Simulation summary

AlBN2 [Pmm2], at 4 GPa / HSE06@PBE / theoretical band gap: 3.8 eV
cubic strontium stannate / PBE / theoretical band gap: 1.2 eV [experiment: SrSnO3 (Pnma): band gap = 3.9 eV (powder, 295 K, UV-Vis-NIR reflectance)]
tetragonal BiGaO2Te [I4mm] / LDA / theoretical band gap: 0.0 eV
monoclinic SiGe [Cm] / r2SCAN / theoretical band gap: 0.5 eV [experiment: Si0.5Ge0.5 (alloy, amorphous): optical gap = 1.43 eV (film, hydrogenated a-Si,Ge:H, about 50 at.% Ge, magnetron sputtered, Tauc plot)]
Hf2Sn2TeS3Se4, isolated sheet, biaxially strained in plane by +2% / HSE06@PBE / theoretical band gap: 0.9 eV
trigonal InAlN2 [P3m1], biaxially strained by +1.5% in the (0001) plane, cell otherwise fixed / GW (G₀W₀@PBE) / theoretical band gap: 1.4 eV [experiment: Al0.5In0.5N (alloy, wurtzite, P63mc): optical gap = 2.56 eV (film, sputtered on sapphire, degenerate n-type 10^20-10^21 cm-3, Burstein-Moss shifted)]
HfGeSi4N8 [I-4], +1.5% uniaxial strain along [001], other dimensions held / HSE06@PBE / theoretical band gap: 3.8 eV
monoclinic Sc5AlN6 [C2/m], +1% axial strain in the [100] direction / LAK / theoretical band gap: 0.8 eV
cubic sodium niobate (NaNbO3) [Pm-3m] / GW (G₀W₀@PBE) / theoretical band gap: 2.6 eV [experiment: band gap = 3.29 eV (cubic perovskite)]
tetragonal gadolinium oxide (Gd2O3) [P-4m2] / r2SCAN / theoretical band gap: 1.6 eV [experiment: Gd2O3 (Ia-3): band gap = 5.3 eV (approximate)]
zircon (ZrSiO4), +1% (100) biaxial strain / PBE / theoretical band gap: 4.6 eV [experiment: unstrained ZrSiO4 (I41/amd): band gap = 7.1 eV (estimate from synchrotron-excited luminescence spectra)]
trigonal Sc2Ge2Te5 [P-3m1] / B3LYP / theoretical band gap: 1.5 eV